Calculated properties

Compound; Space group; Case; Theory; Remark; Result; measured
rhombohedral Fe₃Sn₂; R-3m, rhombohedral; -; PBEsol; -; bulk elastic modulus 119 GPa; -
rocksaline MgMoN₂; -; -; HSE06, of the electrons alone, at long wavelengths; -; "refractive index 3.264; Δn 1.169"; -
cubic BaRhAs; P2₁3, cubic; -; r2SCAN; -; magnetization M 0.0 Bohr magnetons per atom; -
tetragonal Hf₂Bi; I4/mmm, tetragonal; -; r2SCAN+rVV10; -; average volume per atom 23 A^3/atom; -
triclinic CuNbO₃F; P-1, triclinic; -; r2SCAN; -; "maximum local moment m_max 0.70 μ_B; μ0M 0.00 T; ferromagnetic stabilization energy relative to the lowest competing magnetic order -7 meV per magnetic atom"; -
LiNb2O5; Cmcm; (011) surface; r2SCAN; -; surface energy σ 1.0 J m-2; -
NaAgGeO3; P212121; (120) surface; r2SCAN; -; surface energy σ 0.5 J m-2; -
low-pressure magnesium boron nitride; -; Oᵢ; r2SCAN; -; "lattice volume expansion due to a single oxygen interstitial 5.2 Å³; M_tot(host cell + one O atom) − M_tot(host cell) 1.98 μ_B"; -
monoclinic Sr₃(BO₃)₂ (strontium orthoborate); C2/m, monoclinic; -; r2SCAN+U ΔSCF, scaled to measurement; -; estimated position of the lowest-energy 4f–5d absorption of divalent europium 2.08 eV; -
hexagonal Pb₅Nb₃O₁₂F; P6₃/m, hexagonal; -; r2SCAN; -; formation enthalpy -2.1 eV/atom; -
Ti3O5; C2/m; -; r2SCAN; -; formation enthalpy -3.2 eV/atom; formation enthalpy = -584 kcal/mol, or -3.17 eV/atom (298 K)
trigonal AcFeN₂; P3₁21, trigonal; -; r2SCAN+rVV10; -; "maximum local moment m_max 2.97 μ_B; μ0M 0.00 T; ferromagnetic stabilization energy relative to the lowest competing magnetic order -687 meV per magnetic atom"; -
trigonal HfTiInN; P-3m1, trigonal; -; r2SCAN+rVV10; -; "G 104 GPa; Young modulus 254 GPa"; -
LaHf3N5; Cmcm; (130) surface; r2SCAN; -; surface energy σ 1.3 J m-2; -
rhombohedral Mn₃Co₄Si; R-3m, rhombohedral; -; r2SCAN; -; formation enthalpy -0.3 eV/atom; -
ScU4N5; R-3m; -; r2SCAN; -; "calculated density 12.53 g cm⁻³; decomposition energy ΔEd (compound minus competing phases) 23 meV/atom; cohesive energy (E_coh) 6.61 eV/atom; Fermi-level density of states 0.51 per eV per atom"; -
double perovskite tricalcium tungstate; -; -; HSE06; -; formation enthalpy -2.8 eV/atom; formation enthalpy = -2930 kJ/mol (298 K, thermochemical tables)
orthorhombic Cd₂BeO₃; Cmc2₁, orthorhombic; -; G0W0 with the Wannier-Mott model (from r2SCAN); estimated for the indirect exciton, with the direct one at 2.56 eV, and with the binding by the Wannier-Mott model; theoretical G0W0+BSE optical gap 2.27 eV; -
AuCu3-type PrSn₃; -; (110) face; r2SCAN+rVV10; -; surface energy σ 0.8 J m-2; -
orthorhombic Nd₂Ni₂Al; Immm, orthorhombic; -; r2SCAN; -; "calculated density 7.18 g cm⁻³; decomposition energy ΔEd (compound minus competing phases) 2 meV/atom; Fermi-level density of states 0.68 per eV per atom"; -
hexagonal ScNbN₂; P6₃/mmc, hexagonal; -; HSE06; -; theoretical bandgap energy 0.4 eV; -
half-Heusler ThNiSn; -; -; HSE06; -; theoretical bandgap energy 0.6 eV; -
tetragonal Li₂CdSiTe₄; I-42m, tetragonal; (001) face; r2SCAN+rVV10; about 1.0 eV more on a face of like energy; "electron affinity Eea calculated with a semilocal XC functional 2.90 eV; depth of the valence band maximum below the vacuum level in semilocal DFT 4.57 eV"; -
orthorhombic SrB₄O₇ (strontium tetraborate); Pmn2₁, orthorhombic; -; a search for hops corrected in HSE06 (with a learned potential, which alone relaxed some or all structures); -; HSE06 migration barrier of interstitial H along the lowest-energy path 1.196 eV; -
BaAu2O4; I41/a; -; derived from a search for surface states (r2SCAN); may differ on a face or cut of like energy; semilocal Eg(surface)/Eg(bulk) 77 %; -
tetragonal ordered Cu₂Cd₀.₅Zn₀.₅SnS₄; P-42m, tetragonal; -; r2SCAN; -; "calculated density 4.69 g cm⁻³; decomposition energy ΔEd (compound minus competing phases) 10 meV/atom; cohesive energy (E_coh) 3.56 eV/atom"; -
triclinic Lu₁₇Al₆WO₃₆; P1, triclinic; -; HSE06; -; theoretical bandgap energy 2.8 eV; -
orthorhombic La₂Pd₄Al₃; Cmce, orthorhombic; -; r2SCAN; -; electron-phonon resistivity at 300 K 155 μΩ·cm; -
tetragonal SrNiSi₃; I4mm, tetragonal; -; r2SCAN; -; mean E_vac for a set of vacancies 1.20 eV; -
trigonal In₂HfF₆; P-3m1, trigonal; (0001) face; r2SCAN; -; surface energy σ 0.1 J m-2; -
monoclinic AgZnGaSe₃; Cm, monoclinic; -; r2SCAN; -; theoretical minimum direct band gap 0.59 eV; -
tetragonal Zr₄CuGe; P4/mcc, tetragonal; (332) face; r2SCAN; -; surface energy σ 1.9 J m-2; -